First-principles data

According to r²SCAN, orthorhombic Hf3NbNi2 (Fmm2, orthorhombic) has a calculated density of 12.09 g/cm^3, a mean NN distance of 2.649 Å, a unit-cell edge length a of 5.091 Å, a unit-cell edge length b of 9.247 Å and a mean distance between the hafnium site and the 15 closest atoms of 3.082 Å.
At the PBEsol level, tetragonal FePd3 (P4/mmm, tetragonal) shows a calculated density of 11.13 g/cm^3, a mean NN distance of 2.701 Å, a unit-cell edge length a of 3.836 Å, a length of lattice vector c of 3.803 Å and a mean distance between the palladium site and the 12 closest atoms of 2.705 Å.
According to HSE06, cubic ordered LiCl0.75Br0.25 (Pm-3m, cubic) (+1.2% biaxial strain in the (001) plane) has a calculated density of 2.469 g/cm^3, a mean NN distance of 2.583 Å, a shortest Li–X distance (X in the first shell) of 2.583 Å, a longest Li bond length in the first coordination shell of 2.639 Å and a strain perpendicular to the (001) plane of -0.942 %.
At the PBEsol level, tetragonal HfTiGe2Te2 (P4mm, tetragonal) shows a calculated density of 8.784 g/cm^3, a mean NN distance of 2.785 Å, a unit-cell edge length a of 3.785 Å, a length of lattice vector c of 8.271 Å and a mean distance between the hafnium site and the 9 closest atoms of 2.902 Å.
At the PBEsol level, monoclinic yttrium orthoborate (YBO3) (P21/m, monoclinic) shows a calculated density of 4.460 g/cm^3, a mean NN distance of 1.540 Å, a unit-cell edge length a of 3.902 Å, a unit-cell edge length b of 4.947 Å, a length of lattice vector c of 5.991 Å and an angle β between the conventional lattice vectors a and c of 108.0 degrees.
According to r²SCAN, orthorhombic TaNb2Au6Al3 (Cmmm, orthorhombic) has a calculated density of 13.54 g/cm^3, a mean NN distance of 2.765 Å, a unit-cell edge length a of 4.239 Å, a unit-cell edge length b of 12.70 Å, a length of lattice vector c of 7.426 Å and a mean distance between the aluminum site and the 12 closest atoms of 2.814 Å.
According to r²SCAN, orthorhombic AlGaNAs (Pmc21, orthorhombic) has a calculated density of 4.838 g/cm^3, a mean NN distance of 2.079 Å, a unit-cell edge length a of 3.535 Å, a unit-cell edge length b of 6.192 Å, a length of lattice vector c of 5.821 Å and an Al–neighbour distance averaged over the 2 closest atoms of 1.976 Å.
According to r²SCAN, cubic aluminium antimonide (AlSb) (Pa-3, cubic) has a calculated density of 4.575 g/cm^3, a mean NN distance of 2.636 Å, a unit-cell edge length a of 7.559 Å and a Sb–neighbour distance averaged over the 4 closest atoms of 2.703 Å. In experiments on AlSb (F-43m), the density is 4.26 g/cm³ (300 K).
At the rVV10 level, monoclinic CuAg7S4 (Cm, monoclinic) shows a calculated density of 6.626 g/cm^3, a mean NN distance of 2.499 Å, a unit-cell edge length a of 15.26 Å, a unit-cell edge length b of 4.006 Å, a length of lattice vector c of 8.653 Å and an angle β between the conventional lattice vectors a and c of 116.2 degrees.
At the r²SCAN level, monoclinic MgCd2Ge3As6 (C2, monoclinic) shows a calculated density of 5.056 g/cm^3, a mean NN distance of 2.507 Å, a unit-cell edge length a of 13.53 Å, a unit-cell edge length b of 5.720 Å, a length of lattice vector c of 8.388 Å and an angle β between the conventional lattice vectors a and c of 112.0 degrees.
According to r²SCAN, NaGeAs (R3m) has a calculated density of 4.028 g/cm^3, a mean NN distance of 2.698 Å, a unit-cell edge length a of 3.779 Å, a length of lattice vector c of 17.05 Å and a mean distance between the arsenic site and the 3 closest atoms of 2.509 Å.
At the HSE06 level, Cu4Zr2Se5S (Cm) shows a calculated density of 5.731 g/cm^3, a mean NN distance of 2.418 Å, a unit-cell edge length a of 19.09 Å, a unit-cell edge length b of 3.860 Å, a length of lattice vector c of 6.822 Å and an angle β between the conventional lattice vectors a and c of 95.39 degrees.
At the r²SCAN level, trigonal Mg6Ir2Cu (P-3m1, trigonal) shows a calculated density of 6.663 g/cm^3, a mean NN distance of 2.638 Å, a unit-cell edge length a of 4.512 Å, a length of lattice vector c of 8.396 Å and a mean distance between the copper site and the 8 closest atoms of 2.665 Å.
At the r²SCAN level, orthorhombic LaAuAl (Imm2, orthorhombic) shows a calculated density of 8.485 g/cm^3, a mean NN distance of 2.855 Å, a unit-cell edge length a of 4.648 Å, a unit-cell edge length b of 7.716 Å, a length of lattice vector c of 7.920 Å and a mean distance between the gold site and the 4 closest atoms of 2.825 Å.
At the r²SCAN level, tetragonal BaSc2AgZn (I4mm, tetragonal) shows a calculated density of 4.933 g/cm^3, a mean NN distance of 2.938 Å, a unit-cell edge length a of 4.809 Å, a length of lattice vector c of 11.66 Å and a mean distance between the scandium site and the 4 closest atoms of 2.874 Å.
At the r²SCAN level, monoclinic AuSnIn2 (Pm, monoclinic) shows a calculated density of 9.089 g/cm^3, a mean NN distance of 2.835 Å, a unit-cell edge length a of 4.420 Å, a unit-cell edge length b of 3.569 Å, a length of lattice vector c of 6.688 Å and an angle β between the conventional lattice vectors a and c of 109.2 degrees.
At the r2SCAN+D3(BJ) level, monoclinic copper(II) diselenite (CuSe2O5) (C2/c, monoclinic) (remark: not the ground state) shows a calculated density of 4.575 g/cm^3, a mean NN distance of 1.726 Å, a unit-cell edge length a of 12.31 Å, a unit-cell edge length b of 4.908 Å, a length of lattice vector c of 7.823 Å and an angle β between the conventional lattice vectors a and c of 112.1 degrees. In the lab, CuSe2O5 (C2/c) shows a = 12.272, b = 4.856, c = 7.975 Å (monoclinic C2/c, powder X-ray diffraction, on the paper's own axes).
At the r²SCAN level, hexagonal Fe6BSiGe (P-6, hexagonal) shows a calculated density of 7.464 g/cm^3, a mean NN distance of 2.254 Å, a unit-cell edge length a of 6.219 Å, a length of lattice vector c of 2.967 Å, a Ge–neighbour distance averaged over the 9 closest atoms of 2.481 Å and a Si–neighbour distance averaged over the 9 closest atoms of 2.394 Å.
According to r²SCAN, trigonal Ag2ZnGa2 (P-3m1, trigonal) has a calculated density of 7.797 g/cm^3, a mean NN distance of 2.591 Å, a unit-cell edge length a of 4.444 Å, a length of lattice vector c of 5.238 Å and a mean distance between the silver site and the 11 closest atoms of 2.784 Å.
According to r2SCAN+rVV10, rhombohedral Hf2PdTe3Se3 (R3, rhombohedral) has a calculated density of 7.404 g/cm^3, a mean NN distance of 2.635 Å, a unit-cell edge length a of 6.520 Å, a length of lattice vector c of 19.80 Å and a mean distance between the hafnium site and the 6 closest atoms of 2.766 Å.
According to r²SCAN, monoclinic GaAl2AsP2 (Cm, monoclinic) has a calculated density of 3.404 g/cm^3, a mean NN distance of 2.379 Å, a unit-cell edge length a of 12.98 Å, a unit-cell edge length b of 3.913 Å, a length of lattice vector c of 5.533 Å and an angle β between the conventional lattice vectors a and c of 115.2 degrees.
According to r²SCAN, hexagonal Zr3Ti3Ge2As (P-62m, hexagonal) has a calculated density of 6.553 g/cm^3, a mean NN distance of 2.690 Å, a unit-cell edge length a of 7.041 Å, a length of lattice vector c of 3.762 Å and a mean distance between the arsenic site and the 9 closest atoms of 2.661 Å.
At the PBEsol level, monoclinic calcium metaniobate (CaNb2O6) (C2/m, monoclinic) shows a calculated density of 4.354 g/cm^3, a mean NN distance of 1.914 Å, a unit-cell edge length b of 3.805 Å, a length of lattice vector c of 7.209 Å, an angle β between the conventional lattice vectors a and c of 116.1 degrees and a mean distance between the niobium site and the 5 closest atoms of 1.968 Å. When CaNb2O6 (orthorhombic, Pbcn) is measured, the density is 4.7 g/cm³ (single crystal, directly measured, not X-ray, direct density measurement).
According to PBEsol, monoclinic NaTlFe2Se4 (C2, monoclinic) has a calculated density of 5.758 g/cm^3, a mean NN distance of 2.503 Å, a unit-cell edge length a of 7.108 Å, a unit-cell edge length b of 11.01 Å, a length of lattice vector c of 5.322 Å and an angle β between the conventional lattice vectors a and c of 114.9 degrees.